Computed values

formula & symmetry & case & theory & volume [A^3/atom] & experimental value \\
\hline
Ga3PAs2 & I-4m2 & - & LAK & 22.9 & - \\
lead nickel tungstate & Fm-3m, #225 & +2% uniaxial strain along [001] & DFT (PBEsol) & 12.4 & - \\
WRu & R-3m, #166 & - & DFT (r2SCAN) & 14.9 & - \\
Pd$_{2}$Ge & P6$_{3}$/mmc, #194 & - & DFT (PBEsol) & 14.6 & - \\
TiCo & Pm-3m & at 12 GPa & DFT (r2SCAN) & 12.5 & - \\
CuGaAsCl & Cc, #9 & +1.5% uniaxial strain along [010] & MACE-MPA-0 (machine-learned potential) & 24.2 & - \\
Ni$_{3}$Fe & R-3m, #166 & - & EAM (force field) & 11.1 & Ni3Fe (Pm-3m): volume = 11.14 Å³/atom (diffraction) \\
Sr$_{5}$ScMn$_{2}$O$_{10}$ & I4/mmm, #139 & - & PBE+U & 14.2 & - \\
ordered InP$_{0.5}$As$_{0.5}$ & P3m1, #156 & - & DFT (PBEsol) & 26.8 & - \\
VZrS$_{2}$Se$_{2}$ & P-3m1, #164 & - & PBE+D3(BJ) & 20.0 & - \\
zinc orthosilicate-II & - & - & rigid-ion Morse (force field) & 11.3 & Zn2SiO4 (R-3): volume = 12.46 Å³/atom (diffraction) \\
NiAs-type molybdenum mononitride & - & - & DFT (PBE) & 10.1 & MoN (P63mc): volume = 10.01 Å³/atom (diffraction) \\
CoIr$_{2}$Si$_{6}$ & P-3m1, #164 & - & DFT (PBE) & 14.7 & - \\
MnCo & Pm-3m, #221 & - & vdW-DF-cx & 11.2 & - \\
InBSb2 & P-4m2 & +3% uniaxial strain along [001] & DFT (PBEsol) & 25.6 & - \\
GeSi$_{2}$ & P3m1, #156 & - & LAK & 21.4 & - \\
KCdSb & P4/nmm, #129 & - & DFT (PBEsol) & 31.1 & - \\
W$_{7}$Ru & P-4m2, #115 & - & DFT (PBE) & 16.0 & - \\
platinous sulfide & P6$_{3}$/mmc, #194 & - & PET-OMat-S (machine-learned potential) & 16.9 & PtS (P42/mmc): volume = 18.36 Å³/atom (diffraction) \\
Si8C5Ge3 & Pm & at 5 GPa & DFT (r2SCAN) & 13.0 & - \\
Sn2SSe & R-3m & - & DFT (PBE) & 26.4 & - \\
BaPI & Cc & +1.2% biaxial strain in the (100) plane & DFT (PBEsol) & 35.2 & - \\
CdZnV2O7 & C2 & +1.5% biaxial strain in the (001) plane & PET-OMat-S (machine-learned potential) & 13.9 & - \\
CsLiPb$_{2}$Cl$_{6}$ & P4/mmm, #123 & at 1.5 GPa & DFT-LDA & 31.7 & - \\
Co$_{6}$HfZr$_{2}$Si$_{6}$ & C2/m, #12 & +1.6% biaxial strain in the (001) plane & DFT (PBEsol) & 13.4 & - \\
Ga5AlN6 & P31m & -1% uniaxial strain along [11-20] & GFN1-xTB (tight binding) & 12.8 & - \\
SC16 gallium monoarsenide & - & +3% biaxial strain in the (111) plane & GFN1-xTB (tight binding) & 23.0 & unstrained GaAs (F-43m): volume = 22.59 Å³/atom (diffraction) \\
SnMoSe$_{4}$ & P-6m2, #187 & - & PBE+D3(BJ) & 22.2 & - \\
SrAl$_{2}$HfO$_{6}$ & I-42m, #121 & - & MACE-MPA-0+D3(BJ) (machine-learned potential) & 10.2 & - \\
Ag$_{2}$NiSn & F-43m, #216 & - & DFT (PBEsol) & 16.1 & - \\
AlInGa2Sb4 & Pm & -0.8% biaxial strain in the (001) plane & PET-OMAD-S (machine-learned potential) & 29.8 & - \\
Co$_{2}$ZrSnH$_{6}$ & Amm2, #38 & -0.8% biaxial strain in the (001) plane & PET-OMat-S (machine-learned potential) & 8.7 & - \\